Q: What does WC give for the barium lanthanum manganese sulfide BaLaMn₂S₅ (P4/mmm, tetragonal)?
A: The atomic volume is 21.5 Å³/atom.

When MoP (P-6m2) is measured, the volume is 14.35 Å³/atom (diffraction).
Q: What does PET-MAD-S 1.6 (machine-learned potential) give for MoP (P-6m2)?
A: The atomic volume is 14.4 Å³/atom.

Q: What does MACE-MPA-0 (machine-learned potential) give for Mg₂Zn₃Te₂O₃ (P1, triclinic)?
A: The atomic volume is 17.9 Å³/atom.

Task: estimate the r²SCAN result for BaAg₂SnSe₃Te (P1, triclinic) (-1% (001) biaxial strain).
Answer: atomic volume 29.7 Å³/atom

Task: estimate the GGA-PBEsol result for the indium aluminum gallium arsenide In₈AlGaAs₁₀ (Cm, monoclinic) (uniaxial strain ε = +1% along [010]).
Answer: atomic volume 27.2 Å³/atom

Task: estimate the GGA-PBEsol result for the lead mercury tin sulfide Pb₃Hg₂Sn₃S₈ (Cm, monoclinic).
Answer: atomic volume 23.6 Å³/atom

Task: estimate the MACE-MPA-0 (machine-learned potential) result for Ru3Ir4Co (Amm2).
Answer: atomic volume 13.9 Å³/atom

Task: estimate the GGA-PBEsol result for Rb2CuNiCl6 (P-3m1) (remark: doubtful).
Answer: atomic volume 23.6 Å³/atom

Q: What does HSE give for Au2AlAsSe4 (I-4)?
A: The atomic volume is 25.8 Å³/atom.

Task: estimate the SevenNet-l3i5 (machine-learned potential) result for NiAl₄ intermetallic (P3₁21, trigonal).
Answer: atomic volume 15.8 Å³/atom

Task: estimate the rVV10 result for hexagonal Sb₂Te (P3̄m1, trigonal).
Answer: atomic volume 33.9 Å³/atom

Task: estimate the GGA-PBEsol result for LaAu2Sn (R-3m).
Answer: atomic volume 22.7 Å³/atom